GGA-PBE predicts that TiGeO$_{4}$ (#65) (remark: doubtful: it includes the strain energy of another functional's geometry) has an energy of formation of -2.29 eV/atom. PBE+D3(BJ) gives ZnCdSn$_{2}$O$_{6}$ (#146) (remark: doubtful: it includes the strain energy of another functional's geometry) an energy of formation of -1.44 eV/atom. DFT-LDA predicts that Na$_{2}$TaNbO$_{6}$ (#38) has an energy of formation of -2.70 eV/atom. SevenNet-l3i5 (machine-learned potential) predicts that Li6BiAsO8 (P2) has an energy of formation of -1.66 eV/atom. r²SCAN predicts that Ta$_{2}$RuNiSi$_{2}$ (#166) (remark: doubtful: it includes the strain energy of another functional's geometry) has an energy of formation of -0.12 eV/atom. GGA-PBEsol gives Mn2SiMoO7 (Cm) an energy of formation of -2.04 eV/atom. AM05 predicts that Pb$_{2}$ZrRuO$_{6}$ (#123) (remark: doubtful: it includes the strain energy of another functional's geometry) has an energy of formation of -1.72 eV/atom. PET-OMat-S+D3(BJ) (machine-learned potential) predicts that Ga2AlP3 (Cc) has an energy of formation of -0.46 eV/atom. DFT-LDA predicts that Zn$_{3}$P$_{2}$ (#224) has an energy of formation of 0.06 eV/atom. When Zn3P2 (P42/nmc) is measured, the formation enthalpy is -173 kJ/mol (give or take 0.022, from black phosphorus, at 298 K, from electromotive forces of galvanic cells). LAK predicts that ZrTaSiGe (#25) (remark: doubtful: it includes the strain energy of another functional's geometry) has an energy of formation of -0.23 eV/atom. r²SCAN predicts that Sn$_{2}$CSi$_{5}$ (#35) has an energy of formation of 0.35 eV/atom. PW91 gives GeSiO$_{4}$ (#65) an energy of formation of -2.09 eV/atom. GGA-PBE predicts that Ba$_{2}$PbSnSe$_{6}$ (#123) has an energy of formation of -0.77 eV/atom. PBE+D3 predicts that Si$_{2}$GeP$_{4}$ (#11) (remark: doubtful: it includes the strain energy of another functional's geometry) has an energy of formation of 0.13 eV/atom. r²SCAN predicts that Ta$_{2}$S$_{5}$ (#12) has an energy of formation of -0.82 eV/atom. GGA-PBEsol predicts that FeSi-type CoSi (remark: doubtful: it includes the strain energy of another functional's geometry) has an energy of formation of -0.70 eV/atom. In experiments on CoSi (P213), the formation enthalpy is -100.42 kJ/mol. PET-OMat-S (machine-learned potential) gives PtNiGeSi (#6) an energy of formation of -0.37 eV/atom. GGA-PBEsol gives Al$_{5}$GaAs$_{6}$ (#157) (remark: doubtful: it includes the strain energy of another functional's geometry) an energy of formation of -0.40 eV/atom. PET-MAD-S 1.6 (machine-learned potential) gives Sc$_{3}$Al$_{2}$N$_{5}$ (#139) an energy of formation of -1.78 eV/atom. DFT-LDA predicts that MgNiO$_{2}$ (#166) (remark: doubtful: it includes the strain energy of another functional's geometry) has an energy of formation of -1.87 eV/atom. MACE-MPA-0 (machine-learned potential) gives GeV$_{4}$C$_{4}$Sn (#44) an energy of formation of 0.32 eV/atom. PET-OMat-S (machine-learned potential) predicts that HfTi$_{4}$C$_{2}$N$_{3}$ (#160) has an energy of formation of -1.43 eV/atom. GGA-PBEsol predicts that Mg$_{4}$Zn$_{3}$O$_{7}$ (#166) (R-3m ordering, 29% unlike pairs) has an energy of formation of -2.21 eV/atom. revPBE gives YAlO$_{3}$ (#140) (remark: doubtful: it includes the strain energy of another functional's geometry) an energy of formation of -3.25 eV/atom. Experiment gives YAlO3 (perovskite, Pnma) a formation enthalpy of -1813.4 kJ/mol (298 K).